Computed values

- ordered AlSe₀.₅S₀.₅, ultrathin sheet: HSE06 hybrid DFT computed E_gap 2.9 eV
- Ge₂Si₃C₃Sn₂ in R3m, rhombohedral, -1% biaxial strain in the (0001) plane: DFT-LDA computed E_gap 0.0 eV
- trizinc diphosphide in Pn3̄m, cubic, at 4 GPa: DFT (PBEsol) computed E_gap 0.0 eV; vs lab value: Zn3P2 (P42/nmc) at ambient pressure: band gap = 1.5 eV
- ordered Sn₀.₂₅Si₀.₇₅O₂ in C2, monoclinic: HSE06 hybrid DFT computed E_gap 5.4 eV
- ZrSiN₂O in P2₁, monoclinic: PBE+U computed E_gap 3.0 eV
- ordered SnS₀.₅Te₀.₅ in P4/mmm, tetragonal, on the lattice of Ge2STe: HSEsol computed E_gap 0.0 eV
- ordered In₀.₅Ga₀.₅S in R3m, rhombohedral, on the lattice of InGaSe2: revPBE computed E_gap 0.6 eV
- ordered PbS₀.₂Se₀.₂Te₀.₆ in I4mm, tetragonal, -1.6% uniaxial strain along [001]: DFT (PBE) computed E_gap 0.5 eV
- Cd3S2Se in Cm: HSE06 hybrid DFT computed E_gap 1.9 eV
- BaSr₂Ge₃O₉ in P4/mmm, tetragonal: r2SCAN meta-GGA computed E_gap 0.5 eV
- ZnGeSi₂N₄ in I4̄, tetragonal, at 8 GPa: DFT (PBEsol) computed E_gap 0.0 eV
- ordered Ge₀.₅Sn₀.₅S₁.₅Se₀.₅ in P3m1, trigonal: PBE+D3(BJ) computed E_gap 0.0 eV
- CrFeAl₂Ge₂ in P4̄m2, tetragonal, +3% biaxial strain in the (100) plane: DFT (PBE) computed E_gap 0.0 eV
- PtSSe, ultrathin sheet, +1% biaxial strain in its plane: DFT-LDA computed E_gap 1.4 eV
- TaNbO₅ in P2₁/m, monoclinic, -4.5% biaxial strain in the (001) plane: PBE0@PBE computed E_gap 4.3 eV
- NbCoSn half-Heusler, +1.5% biaxial strain in the (001) plane: DFT (PBEsol) computed E_gap 1.0 eV
- Pb₄SnSe₅ in I4/mmm, tetragonal, +1.5% shear strain between [100] and [001]: r2SCAN meta-GGA computed E_gap 0.0 eV
- Ga2PAs in Pm, +1.2% biaxial strain in the (010) plane: HSE06@PBE computed E_gap 1.8 eV; vs lab value: unstrained GaP0.5As0.5 (alloy, F-43m): band gap = 2.05 eV
- TaSbO₅ in I4mm, tetragonal: HSE06 hybrid DFT computed E_gap 3.5 eV
- ordered In₀.₂₅Ga₀.₂₅Al₀.₅P in Pm, monoclinic: PBE0@PBE computed E_gap 2.7 eV
- NaMn₂InS₄ in I4̄2m, tetragonal: DFT (PBE) computed E_gap 1.6 eV
- InAlP2 in P-4m2, -1% uniaxial strain along [001]: PBE0@PBE computed E_gap 2.9 eV; vs lab value: In0.5Al0.5P (zincblende random alloy, F-43m): smallest direct gap = 2.6 eV (film, low-temperature optical absorption)
- Y₂HfGeO₇ in Cm, monoclinic: WC computed E_gap 4.3 eV
- ordered AlP₀.₃₇₅As₀.₆₂₅ in Pm, monoclinic, -3.6% uniaxial strain along [001], other dimensions held: HSE06@PBE computed E_gap 1.8 eV
- Al₄B₂N₃As₃ in P3m1, trigonal: DFT-LDA computed E_gap 0.0 eV
- AlGa₂N₃ in Imm2, orthorhombic: DFT (PBEsol) computed E_gap 2.4 eV; vs lab value: AlGa2N3 (alloy, P63mc): band gap = 4.09 eV (film, photoluminescence peak)
- Li₅HfP₃ in C2/c, monoclinic: PBE0@PBE computed E_gap 2.4 eV
- TlGeI₃ in R3m, rhombohedral: GW (G0W0 from LDA) computed E_gap 1.5 eV
- InAlPAs in R3m, -1.5% biaxial strain in the (0001) plane, other dimensions held: DFT-LDA computed E_gap 0.7 eV
- zinc-blende cadmium(II) sulfide: PBE0@PBE computed E_gap 2.6 eV; vs lab value: band gap = 2.5 eV (cubic, 298 K)
- PdCoSi₄ in P4/mmm, tetragonal: DFT-LDA computed E_gap 0.0 eV
- Ga₃Sb₂As in P3m1, trigonal: r2SCAN+D3(BJ) computed E_gap 0.0 eV